Computed values

compound	symmetry	case	method	calculated smallest direct gap [eV]	measured
PbB2GeO6	R-3	-0.5% biaxial strain in the (0001) plane	HSE06@PBE	5.716	-
SnSiO4	P-421m	-	HSE06@PBE	3.581	-
NaAlMo2O8	P-3m1	at 1.5 GPa	PBEsol	3.947	NaAlMo2O8 (monoclinic, C2/c) at ambient pressure: optical gap 4.5 eV (ceramic, diffuse reflectance)
BiScAl2O6	R3	-	r2SCAN	3.499	-
In4Se3S	P3m1	-	GW (G₀W₀@PBE)	0.907	-
RbLuS2	R-3m	-	LDA	2.792	-
alpha-cristobalite SiO2	-	under biaxial strain of -1.5% in the (001) plane	PBEsol	5.602	unstrained SiO2 (P42/mnm): optical gap 8.75 eV (single crystal, 290 K, optical absorption threshold)
rock-salt LiCl	-	-	GW (G₀W₀@LDA)	9.238	band gap 9.4 eV